Calculated properties

Calculations on neutral interstitial As in Ni$_2$AsSb (space group P$\bar{6}$m2, No. 187) (pure-element reservoirs, 32-atom supercell) with r²SCAN (remark: doubtful: it includes the strain energy of another functional's geometry) yield a formation energy of 3.70 eV. Calculations on thortveitite-type scandium pyrosilicate with PBEsol yield a lattice parameter a of 6.487 Å, a b-axis lattice constant of 8.501 Å, a c-axis lattice parameter of 4.702 Å, a mass density of 3.387 g/cc, an average distance from each atom to its closest neighbor of 1.715 Å and a Sc–neighbour distance averaged over the 6 closest atoms of 2.117 Å. Measurements on it find a = 6.503, b = 8.498, c = 4.682 Å (structure refinement, on the paper's own axes) and a density of 3.3 g/cm³ (thortveitite). Calculations on a (100) slab of manganese monophosphide (thickness ≈ 8 Å, Te substituted for the outermost P) with PBE yield a density of electronic states g(E) within roughly 0.2 eV on either side of the Fermi level of 0.714 states/eV per atom, a degree of spin polarisation around E$_F$ of -36.60 % and a largest on-site spin moment of 2.754 μ_B. Calculations on Zr$_2$Hf$_3$C$_5$ (space group R$\bar{3}$m, No. 166) with SevenNet-l3i5 (machine-learned potential) yield a second-order elastic constant C$_{44}$ of 172.3 GPa and a Poisson's ratio (Hill) of 0.216. With LDA, we obtain for NiCoGeSi (space group P2$_1$/m, No. 11) a theoretical E$_g$ of 0.00 eV. With PBE, we obtain for CoMnLi$_2$As$_2$ (space group P$\bar{4}$m2, No. 115) (remark: doubtful) a net magnetic moment μ of 0.28 Bohr magnetons per atom. Calculations on 2H-WSSe with HSE06 yield a theoretical minimum direct band gap of 2.120 eV. In experiments on WSSe (alloy, P63/mmc), the optical gap is 1.77 eV (1 layer, micro-photoluminescence peak). Calculations on Fe4Sb3AsS4 (space group P1) with PBE yield a harmonic mean of the directional hole effective masses of 1.000 m_e.